Task: estimate the r2SCAN result for LiMnNi4O8 [#119].
Answer: largest local magnetic moment (spin contribution) 4.030 μ_B

Task: estimate the r2SCAN result for FePt2Pd [#123] (remark: not the ground state).
Answer: net magnetization 1.18 Bohr magnetons per atom

Q: What does PBEsol give for Ta4VN5 [#187] (-0.8% equibiaxial strain in (0001))?
A: The mean density of states in a window of roughly ±0.2 eV centred on E_F is 0.063 states/eV per atom, the ΔE vs. the undeformed cell is 3.495 meV per atom and the mean biaxial stress (tension positive) is -6.702 GPa.

Q: What does optB88-vdW give for MgNb2O6 [#65] (remark: doubtful: it includes the strain energy of another functional's geometry)?
A: The formation enthalpy is -3.01 eV per atom.
Measurements on MgNb2O6 (Pbcn) find a formation enthalpy of -2576 kJ/mol (powder, DSC heat of reaction of MgO with Nb2O5).

Task: estimate the PET-OMat-S (machine-learned potential) result for Nb2WCrN4 [#38] (+2% equibiaxial strain in (001)).
Answer: cell volume per atom 10.5 A^3/atom

Q: What does r²SCAN+rVV10 give for HfZrSe4 [C2/m]?
A: The theoretical smallest direct gap is 0.415 eV.

Task: estimate the HSE06 result for In2Al3BN6 [#156] (in the unit cell of Ga2Al3BN6).
Answer: theoretical smallest direct gap 1.263 eV

Q: What does PBEsol give for SnPb2S3 [#71]?
A: The longest center-to-vertex distance in the Pb coordination polyhedron is 2.964 angstrom.

Q: What does HSE06@PBE give for ordered Sn0.5Si0.5O2 [#166]?
A: The theoretical smallest direct gap is 4.734 eV.

Task: estimate the PBE result for CsCl-type NiAl (-2.4% strain along [001], no Poisson relaxation) (remark: without LO-TO splitting).
Answer: highest phonon wavenumber at q = 0 (without LO–TO splitting) 305 cm⁻¹

Task: estimate the PBEsol result for KYHf2O6 [#225] (in the unit cell of KLaHf2O6).
Answer: theoretical energy gap 2.50 eV

Q: What does PBEsol give for ZnSe [#160]?
A: The hole effective mass m_h* harmonically averaged over directions is 0.232 m0.
In experiments on ZnSe (F-43m), the hole mass is 0.6 m_e (density-of-states).

Q: What does PET-OMAD-S (machine-learned potential) give for HfWTi3C5 [#160] (+3% uniaxial strain parallel to [0001])?
A: The ΔE vs. the undeformed cell is 9.928 meV per atom and the uniaxial stress (tension positive) is 10.44 GPa.

Q: What does vdW-DF-C09 give for Si2GeO6 [#5]?
A: The cell volume per atom is 12.1 A^3/atom.

Task: estimate the r2SCAN result for Ca3MnPtO6 [#167].
Answer: net magnetization 0.00 Bohr magnetons per atom

Task: estimate the PBE result for ordered Ta1.5Nb0.5O5 [#25].
Answer: electron effective mass m* 0.59 m0